Calculated properties

Compound & Space group & System & Theory & Remark & Result & observed \\
\hline
Ti$_4$IrNi$_3$ & R$\bar{3}$m, rhombohedral & - & HSE06 & doubtful: it includes the strain energy of another functional's geometry & heat of formation -0.50 eV per atom & - \\
Ta$_2$Ni$_5$Pd$_5$ & Pmmm, orthorhombic & - & LDA & - & DOS within ~0.4 eV of E$_F$ 0.789 states/eV per atom & - \\
CoNiSi$_2$ & Pmn2$_1$, orthorhombic & sheared by +5.4% between the [010] and [001] axes & PET-OMAD-S (machine-learned potential) & - & E$_{strained}$ − E$_{unstrained}$ 15.06 meV/atom; τ$_{shear}$ 7.625 GPa & - \\
KHg$_2$F$_5$ & Immm, orthorhombic & - & GGA-PBEsol & doubtful & hole effective mass (harmonic mean over directions) 4.673 m_0 & - \\
Cd$_3$Mg$_3$S$_2$Se$_4$ & P3m1, trigonal & - & N12 & - & atomic volume 25.8 Å^3/atom & - \\
delta-titanium hydride & - & - & r²SCAN & doubtful: the cells may differ in a second way, such as a distortion that only some of them made, so their differences needn't come from the stated change; without LO-TO splitting & highest Γ-point phonon frequency 1323 cm^-1 & - \\
Cr$_3$B$_4$ & Immm, orthorhombic & uniaxial ε_[001] = -2.4%, ε$_⊥$ = 0 & PET-MAD-S 1.6 (machine-learned potential) & - & E$_{strained}$ − E$_{unstrained}$ 8.481 meV/atom; σ (uniaxial, tension positive) -14.93 GPa & - \\
Cd$_8$Al & I4/mmm, tetragonal & - & HSE06 & - & DOS within ~0.2 eV of E$_F$ 0.297 states/eV per atom & - \\
LiH2I & P21/m & - & rev-vdW-DF2 & - & polycrystalline shear modulus in the Voigt-Reuss-Hill approximation 4.66 GPa; E$_{Hill}$ 11.69 GPa; ν (Hill average) 0.253 & - \\
anti-CdI2-type dititanium oxide & P$\bar{3}$m1, trigonal & -1% strain applied along the [1$\bar{1}$00] axis & GFN1-xTB (tight binding) & - & DOS within ~0.2 eV of E$_F$ 2.299 states/eV per atom; mean Fermi speed 0.792 10⁵ m/s; E$_{strained}$ − E$_{unstrained}$ 0.683 meV/atom; σ (uniaxial, tension positive) -1.851 GPa & - \\
ScBiO$_2$ & R$\bar{3}$m, rhombohedral & - & MACE-MPA-0 (machine-learned potential) & - & stiffness matrix element C44 21.49 GPa; ν (Hill average) 0.332; longitudinal acoustic velocity (polycrystalline average) 5.126 km/s; transverse elastic wave velocity in the polycrystal 2.573 km/s; elastic-constant Debye temperature T$_D$ 340.3 K & - \\
MnNi$_2$Co & I4/mmm, tetragonal & - & SevenNet-l3i5 (machine-learned potential) & - & polycrystalline shear modulus in the Voigt-Reuss-Hill approximation 72.34 GPa; E$_{Hill}$ 191.4 GPa; stiffness matrix element C11 229.2 GPa; stiffness matrix element C12 135.1 GPa; stiffness matrix element C13 168.0 GPa; stiffness matrix element C33 229.8 GPa & - \\
Sr2CaNP & Imma & - & GGA-PBEsol & - & hole effective mass (harmonic mean over directions) 0.287 m_0; largest normal-mode wavenumber at the simulation cell's Brillouin-zone center 427.4 cm^-1 & - \\
Hf3IrAu2Al3 & P-62m & - & r²SCAN & - & heat of formation -0.83 eV per atom & - \\
IrZrSr2O6 & C2/m & under 6 GPa & AM05 & - & magnetic moment 0.07 μB/atom & - \\
WRu$_2$Ni$_3$Al$_4$ & P4mm, tetragonal & - & r²SCAN & - & DOS within ~0.2 eV of E$_F$ 0.586 states/eV per atom & - \\
Pb$_3$Sn$_2$Se$_5$ & I4/mmm, tetragonal & - & GGA-PBEsol & - & atomic volume 27.5 Å^3/atom & - \\
Tl$_2$TeS$_4$ & C2/m, monoclinic & - & LDA & - & atomic volume 24.5 Å^3/atom & - \\
Zr$_2$RhNiCu$_2$In$_2$ & P$\bar{4}$m2, tetragonal & - & PET-OMat-S (machine-learned potential) & - & heat of formation -0.40 eV per atom & - \\
In$_2$B$_2$NAs$_3$ & Amm2, orthorhombic & at 9 GPa & BLYP & - & DOS within ~0.2 eV of E$_F$ 0.399 states/eV per atom & - \\
nickel ditelluride (NiTe$_2$) & Cmcm, orthorhombic & - & r2SCAN+rVV10 & - & DOS within ~0.2 eV of E$_F$ 0.501 states/eV per atom; energy relative to the R$\bar{3}$m phase 14.87 meV/atom & - \\
L12-ordered Fe$_3$Pt & - & +3% strain applied along the [110] axis & MACE-MPA-0 (machine-learned potential) & - & atomic volume 13.1 Å^3/atom & unstrained Fe3Pt (Pm-3m): volume 14.49 Å³/atom (diffraction) \\
ZrPt$_2$S$_6$ & C2/m, monoclinic & -1.5% strain applied along the [010] axis & HSE06+D3 & - & computed E$_g$^dir 1.950 eV; E$_{strained}$ − E$_{unstrained}$ 2.524 meV/atom; σ (uniaxial, tension positive) -2.596 GPa & - \\
Zr$_3$O & P6$_3$22, hexagonal & +3% biaxial strain parallel to (11$\bar{2}$0), zero out-of-plane strain & r²SCAN & - & DOS within ~0.2 eV of E$_F$ 0.715 states/eV per atom; E$_{strained}$ − E$_{unstrained}$ 29.45 meV/atom; mean in-plane stress σ$_∥$ (positive = tensile) 8.251 GPa & - \\